Computed values

HSEsol predicts that Y2HfSiO7 (space group Cm) has a calculated energy gap of 6.2 eV.
HSE06@PBE gives Al2In2S5O (space group C2, no. 5) (-2% [100] uniaxial strain) a calculated energy gap of 1.7 eV.
PBEsol predicts that ordered Hg0.5Zn0.5Se (space group P63mc, no. 186) (in the unit cell of HgZnS2) (remark: doubtful: the gap is so narrow that the bands may be crossed or inverted) has a calculated energy gap of 0.1 eV.
HSEsol predicts that Al2ScLaO6 (space group I-42m, no. 121) (at a pressure of 1.5 GPa) has a calculated energy gap of 4.6 eV.
When WSe2 (P63/mmc) is measured, the band gap is 1.2 eV (2H, bulk, indirect). GW (G₀W₀@PBE) predicts that 2H-tungsten(IV) selenide has a calculated energy gap of 1.4 eV.
PBEsol predicts that barium aluminum niobate (Ba2AlNbO6) (space group Fm-3m, no. 225) has a calculated energy gap of 3.0 eV.
Experimentally, In0.5Ga0.5N (alloy, wurtzite, P63mc) has a band gap of 1.75 eV (film, 295 K, optical absorption). HSE06@PBE gives ordered In0.5Ga0.5N (space group R3m, no. 160) (-0.5% [0001] uniaxial strain) a calculated energy gap of 1.2 eV.
PBEsol gives a 2D slab of ferrous iodide (FeI2) (+0.5% in-plane biaxial strain) (remark: not the ground state) a calculated energy gap of 0.0 eV.